Calculated properties

* Pb₂TiSnO₆ (lead titanium tin oxide) (Pmm2), biaxial ε∥ = +1.5%, (001) plane: DFT-PBEsol lattice constant a 4.058 Å, lattice constant b 8.054 Å, lattice constant c 4.079 Å, density 8.432 g/cm³, mean distance to the nearest neighbour 2.055 Å, shortest distance from Ti to its first shell of neighbours 1.775 Å
* InAl₂GaO₆ (indium aluminum gallium oxide) (R3): DFT-PBE lattice constant a 5.069 Å, lattice constant c 13.49 Å, density 5.549 g/cm³, mean distance to the nearest neighbour 1.926 Å, shortest distance from O to its first shell of neighbours 1.888 Å, longest distance from O to its first shell of neighbours 2.095 Å
* ScPb2TaO6 (Pmm2), -3% uniaxial strain along [100]: DFT-r2SCAN lattice constant a 3.904 Å, lattice constant b 8.150 Å, lattice constant c 4.339 Å, density 8.857 g/cm³, mean distance to the nearest neighbour 2.035 Å, shortest distance from Ta to its first shell of neighbours 1.836 Å
* PtNiSi₂ (platinum nickel silicide) (Pmn2₁): DFT-PBEsol lattice constant a 3.486 Å, lattice constant b 5.356 Å, lattice constant c 5.787 Å, density 9.528 g/cm³, mean distance to the nearest neighbour 2.348 Å
* SrSc₂NiO₅ (strontium scandium nickel oxide) (I4/mcm): PBE+U lattice constant a 6.140 Å, lattice constant c 11.21 Å
* rutile iron(II) fluoride: DFT-PBE lattice constant a 4.726 Å, lattice constant c 3.364 Å, density 4.147 g/cm³, mean distance to the nearest neighbour 2.004 Å [experiment: a = 4.679, c = 3.304 Å (rutile), density 4.28 g/cm³ (rutile)]
* BaSrZr₂O₆ (barium strontium zirconium oxide) (Pmm2), uniaxial strain ∥ [100]: -3%: DFT-PBEsol lattice constant a 4.031 Å, lattice constant b 8.346 Å, lattice constant c 4.224 Å, density 5.882 g/cm³, mean distance to the nearest neighbour 2.181 Å, shortest distance from Sr to its first shell of neighbours 2.661 Å
* Ba₂PCl (R-3m): DFT-PBEsol lattice constant a 4.588 Å, lattice constant c 22.33 Å, density 4.174 g/cm³, mean distance to the nearest neighbour 3.189 Å, shortest distance from Ba to its first shell of neighbours 3.137 Å, longest distance from Ba to its first shell of neighbours 3.344 Å [experiment: a = 4.631, c = 22.71 Å (diffraction), density 4.01 g/cm³ (anti-α-NaFeO2 type)]
* 8H-zinc sulfide, uniaxial strain ∥ [0001]: +4.5%: DFT-PBE lattice constant a 3.813 Å, lattice constant c 26.29 Å, density 3.911 g/cm³, mean distance to the nearest neighbour 2.367 Å, shortest distance from S to its first shell of neighbours 2.366 Å, longest distance from S to its first shell of neighbours 2.421 Å [experiment: unstrained ZnS (8H, P63mc): a = 3.82, c = 24.96 Å; unstrained ZnS (wurtzite 2H, P63mc): density 4.09 g/cm³ (X-ray density)]
* Ge₂SiN₄ (R3m), biaxial ε∥ = +0.75%, (0001) plane: DFT-PBE lattice constant a 5.800 Å, lattice constant c 14.06 Å, density 5.580 g/cm³, mean distance to the nearest neighbour 1.889 Å, shortest distance from Si to its first shell of neighbours 1.801 Å, longest distance from Si to its first shell of neighbours 1.964 Å
* TbLa₃V₈As₈ (terbium lanthanum vanadium arsenide) (P4/mmm): DFT-PBE lattice constant a 3.812 Å, lattice constant c 26.03 Å
* MoCr₂₂C₆ (molybdenum chromium carbide) (Fm-3m): DFT-PBE lattice constant a 10.59 Å
* CdNiF₄ (cadmium nickel fluoride) (I4/mcm): PBE+U lattice constant a 5.367 Å, lattice constant c 10.57 Å
* Rb₃Au₃Sb₂ (rubidium gold antimonide) (R-3m), uniaxial strain ∥ [0001]: -2.25%: DFT-PBE lattice constant a 6.727 Å, lattice constant c 21.49 Å, density 6.452 g/cm³, mean distance to the nearest neighbour 3.058 Å, shortest distance from Sb to its first shell of neighbours 2.676 Å, longest distance from Sb to its first shell of neighbours 2.676 Å [experiment: unstrained Rb3Au3Sb2 (R-3m): a = 6.443, c = 21.69 Å (diffraction)]
* MnSnF₄ (manganese tin fluoride) (C2/c): PBE+U lattice constant a 11.82 Å, lattice constant b 5.249 Å, lattice constant c 14.00 Å, β of the conventional cell 99.00 °
* Cr3Fe3GaBi (Pm), -3% uniaxial strain along [100]: DFT-PBEsol (remark: doubtful) lattice constant a 5.146 Å, lattice constant b 4.154 Å, lattice constant c 5.352 Å, density 9.548 g/cm³, mean distance to the nearest neighbour 2.421 Å, shortest distance from Fe to its first shell of neighbours 2.280 Å
* W₃GeSi₅ (Cm), biaxial ε∥ = -2%, (010) plane: DFT-PBEsol lattice constant a 11.81 Å, lattice constant b 4.590 Å, lattice constant c 4.459 Å, density 10.70 g/cm³, mean distance to the nearest neighbour 2.551 Å, shortest distance from Ge to its first shell of neighbours 2.580 Å
* thorium titanate (C2/c): DFT-r2SCAN lattice constant a 10.82 Å, lattice constant b 8.593 Å, lattice constant c 5.199 Å, density 6.427 g/cm³, mean distance to the nearest neighbour 1.958 Å, β of the conventional cell 115.1 ° [experiment: a = 10.799, b = 8.57, c = 5.192 Å (single crystal, single-crystal XRD, on the paper's own axes), density 6.462 g/cm³ (α, synthetic, flux method, X-ray diffraction)]
* ordered AlP₀.₂₅As₀.₇₅ (Amm2), biaxial ε∥ = -2.4%, (001) plane: DFT-PBEsol lattice constant a 3.889 Å, lattice constant b 7.775 Å, lattice constant c 11.52 Å, density 3.467 g/cm³, mean distance to the nearest neighbour 2.400 Å, shortest distance from Al to its first shell of neighbours 2.375 Å
* Na₄MnFe₃O₈ (sodium manganese iron oxide) (P2/m): PBE+U lattice constant a 5.252 Å, lattice constant b 6.196 Å, lattice constant c 5.667 Å, β of the conventional cell 107.2 °
* Sc4AlN5 (R-3m): DFT-PBE lattice constant a 3.142 Å, lattice constant c 38.32 Å, density 4.209 g/cm³, mean distance to the nearest neighbour 2.209 Å, shortest distance from Sc to its first shell of neighbours 2.239 Å, longest distance from Sc to its first shell of neighbours 2.241 Å
* γ′-Ni₂Fe₂N: DFT-PBEsol lattice constant a 3.707 Å, lattice constant c 3.692 Å, density 7.955 g/cm³, mean distance to the nearest neighbour 2.003 Å
* AgCuCl₂ (silver copper chloride) (P3m1): DFT-PBE lattice constant a 3.938 Å, lattice constant c 6.913 Å, density 4.334 g/cm³, mean distance to the nearest neighbour 2.392 Å, shortest distance from Cl to its first shell of neighbours 2.311 Å, longest distance from Cl to its first shell of neighbours 2.553 Å
* PbSiPAs (R3m), under 4 GPa: rev-vdW-DF2 lattice constant a 3.366 Å, lattice constant c 26.92 Å, density 6.432 g/cm³, mean distance to the nearest neighbour 2.409 Å, shortest distance from P to its first shell of neighbours 2.230 Å, longest distance from P to its first shell of neighbours 2.230 Å
* In9Ga3Se6TeS5 (P31m), -3% biaxial strain in the (0001) plane: PBE+D3(BJ) lattice constant a 6.579 Å, lattice constant c 16.93 Å, density 5.243 g/cm³, mean distance to the nearest neighbour 2.541 Å, shortest distance from Te to its first shell of neighbours 2.787 Å, longest distance from Te to its first shell of neighbours 2.787 Å
* Ag-Au compound AgAu₂ (Immm), biaxial ε∥ = -1.5%, (001) plane: DFT-PBEsol lattice constant a 2.811 Å, lattice constant b 4.035 Å, lattice constant c 8.816 Å, density 16.66 g/cm³, mean distance to the nearest neighbour 2.811 Å, shortest distance from Au to its first shell of neighbours 2.811 Å
* BaCaZr2O6 (Imm2), -1.5% uniaxial strain along [100]: DFT-PBE lattice constant a 5.828 Å, lattice constant b 8.261 Å, lattice constant c 5.893 Å, density 5.336 g/cm³, mean distance to the nearest neighbour 2.187 Å, shortest distance from O to its first shell of neighbours 2.088 Å
* chalcopyrite silver gallium telluride: DFT-PBEsol lattice constant a 6.270 Å, lattice constant c 12.14 Å, density 6.022 g/cm³, mean distance to the nearest neighbour 2.663 Å [experiment: a = 6.301, c = 11.96 Å (chalcopyrite, 298 K), density 5.96 g/cm³ (chalcopyrite)]
* CdSnO₂ (cadmium tin oxide) (P2₁/m), under 6 GPa: PBE+D3(BJ) lattice constant a 4.990 Å, lattice constant b 3.361 Å, lattice constant c 7.593 Å, density 6.933 g/cm³, mean distance to the nearest neighbour 2.106 Å, shortest distance from Cd to its first shell of neighbours 2.223 Å
* ZrO2 (P42/nmc): DFT-PBEsol lattice constant a 3.576 Å, lattice constant c 5.165 Å, density 6.195 g/cm³, mean distance to the nearest neighbour 2.068 Å, shortest distance from Zr to another atom 2.068 Å [experiment: a = 5.11 Å (tetragonal, face-centred fluorite-type cell), density 6.1 g/cm³ (tetragonal, high-temperature form)]
* TiMoN₂ (titanium molybdenum nitride) (Pmm2), biaxial ε∥ = -1%, (100) plane: DFT-PBEsol lattice constant a 2.762 Å, lattice constant b 2.817 Å, lattice constant c 4.861 Å, density 7.546 g/cm³, mean distance to the nearest neighbour 2.121 Å, shortest distance from N to its first shell of neighbours 2.120 Å
* GaAlNAs (Pmm2), +1.5% uniaxial strain along [100]: DFT-r2SCAN lattice constant a 3.592 Å, lattice constant b 3.616 Å, lattice constant c 4.967 Å, density 4.779 g/cm³, mean distance to the nearest neighbour 2.105 Å, shortest distance from As to its first shell of neighbours 2.351 Å